Computed values

Crystal	Space group	Case	Functional	Remark	Result	experiment
Ti₂NBr	No. 25	-0.75% isotropic strain within the (001) plane	MACE-MPA-0 (machine-learned potential)	-	cell volume per atom 14 Å³/atom	-
VCrH (vanadium chromium hydride)	No. 8	-	PW91	-	electronic density of states near the Fermi level (within about 0.2 eV) 0.610 states/eV per atom; ⟨vF⟩ 2.848 10⁵ m/s	-
Cr3NbN4	P4/mmm	-	MACE-MPA-0 (machine-learned potential)	-	min. optical phonon freq. at Γ (imag. as negative) -108.5 1/cm	-
Zn₂SnSiO₆	No. 14	-	LAK	doubtful	hole conductivity effective mass (directional harmonic mean) 6.643 m_e	-
WZrS₄ (tungsten zirconium sulfide)	-	2D sheet, uniaxially strained in-plane by +1%, normal to a shortest lattice vector, remaining dimensions unchanged	DFT-PBEsol	-	electronic density of states near the Fermi level (within about 0.2 eV) 0.574 states/eV per atom	-
Ta2NiS5	Cmcm	+0.5% biaxial strain in the (010) plane	PBE+D3(BJ)	-	a 3.382 Å; cell parameter along the b axis 11.95 Å; lattice constant c 15.09 Å; mass per unit volume 6.327 g/cm^3; average nearest-neighbour interatomic distance 2.340 Å; shortest S–neighbor distance in the first coordination shell 2.210 Å	Ta2NiS5 (orthorhombic, Cmcm): a = 3.415, b = 12.146, c = 15.097 Å (earlier experimental structure determination, on the paper's own axes)
Sr2ZrVO6	P4/mmm	+3% biaxial strain in the (001) plane	DFT-PBEsol	-	density of states at the Fermi energy 0.273 states/eV per atom; spin polarization near EF 100 %; largest atomic spin magnetic moment 0.942 μB	-
Ge₂Ti₂Te₅	No. 164	+1.5% isotropic strain within the (112̄0) plane	rev-vdW-DF2	-	a 3.848 Å; lattice constant c 18.82 Å; mass per unit volume 6.120 g/cm^3; average nearest-neighbour interatomic distance 2.825 Å; shortest Ge–neighbor distance in the first coordination shell 2.918 Å; longest Ge bond length in the first coordination shell 2.925 Å	-